DFT results

Calculations on Cu3VS3Se (R3m, rhombohedral) with hybrid DFT (HSE06) yield a calculated band gap of 1.9 eV.

Calculations on Al2PAs (P-4m2, tetragonal) (pressurized to 4 GPa) with DFT (r2SCAN) yield a dilatation ΔV/V of -4.279 %.

With r2SCAN+D4, we obtain for Mg2Cd2Se2TeS (P1) an average ε∞ of 5.276 and a long-wavelength refractive index n∞ averaged over polarisation directions of 2.297.

In the lab, unstrained GeS2 (Fdd2) shows a volume of 24.82 Å³/atom (diffraction). With DFT (PBEsol), we obtain for germanium disulfide (Fdd2, orthorhombic) (uniaxial [010] strain of -0.8%) a volume of 27 Å³ per atom.